Computed values

crystal; symmetry; method; average volume per atom [Å3/atom]; lab value
ScAlO3 perovskite; Pnma; SCAN; 9.2; volume 9.30 Å³/atom (283 K, diffraction)
triclinic BaNiP2O7; #2; r2SCAN+U; 13.0; -
trigonal Zr3SiB5; #164; DFT-r2SCAN; 11.6; -
KBa3SiS3; Pban; DFT-r2SCAN; 32.6; -
tetragonal Mg2ZnAs2; #105; r2SCANh; 22.6; -
GdAg7Mn7InF48; P1; r2SCAN+U; 13.1; -
monoclinic ThTe3; #11; r2SCAN+rVV10; 35.7; -
tetragonal Ca5Ir2ICl; #140; DFT-r2SCAN; 27.4; -
triclinic SrLa3Ta2V2O12; #1; DFT-r2SCAN; 12.8; -
orthorhombic Cr2N; #60; DFT-r2SCAN; 10.4; Cr2N (P-31m): volume 9.97 Å³/atom (diffraction)
orthorhombic SrCdB8O14; #31; DFT-r2SCAN; 8.2; -
trigonal Mg3Be8Al6Ge2N16; #164; DFT-r2SCAN; 9.2; -
Cs6Pb5InBr18; P21; r2SCAN+rVV10; 38.7; -
trigonal Pd3SiTe5; #157; DFT-r2SCAN; 24.6; -
cubic Ta3Ni2Si; #227; DFT-r2SCAN; 14.3; -
trigonal In2Ta3HSe6; #165; r2SCAN+rVV10; 22.0; -